DFT results

1. Li2HfMoO6 in R3: HSE06@PBE calculated minimum direct band gap 4.429 eV
2. Bi1 Ge2 S5 Sb1, 2D form: DFT-PBE calculated minimum direct band gap 0.836 eV
3. zincblende CuBr: PBE0 calculated minimum direct band gap 2.415 eV [experimental value: band gap 2.91 eV (γ, 298 K, direct)]
4. Fe1 Li1 O4 P1 in No. 43, opposite spins on successive (001) layers: HSEsol calculated minimum direct band gap 3.678 eV, largest local spin magnetic moment μ_spin 3.694 μB [experimental value: Fe1 Li1 O4 P1 (olivine, Pnma): ordered moment 3.8 μB (for Fe, neutron diffraction)]
5. β-Li2SO4: HSE06@PBE calculated minimum direct band gap 7.946 eV
6. Bi2 In1 Sb1 Te6, 2D form: DFT-HSE06 calculated minimum direct band gap 1.297 eV
7. Cs1 F6 Hf1 K1 in No. 156, under biaxial strain of -2.4% in the (0001) plane: GLLB-SC calculated minimum direct band gap 11.89 eV
8. Ca1 P1 Te3 in No. 148: PBE+D3(BJ) calculated minimum direct band gap 1.417 eV
9. zinc-blende InP in F-43m, -4.5% biaxial strain in the (001) plane, other dimensions held: GW (G0W0@PBE) calculated minimum direct band gap 1.433 eV [experimental value: unstrained InP (F-43m): band gap 1.34 eV (298 K)]
10. rocksalt NaF: DFT (LDA) calculated minimum direct band gap 6.478 eV [experimental value: band gap 11.5 eV]
11. ordered Si0.5Ge0.5 in No. 160, under biaxial strain of -0.5% in the (11-20) plane: DFT-HSE06 calculated minimum direct band gap 1.387 eV
12. Ga2 Se4 Sr1 in No. 66, under biaxial strain of -1.2% in the (010) plane: HSE06@PBE calculated minimum direct band gap 2.801 eV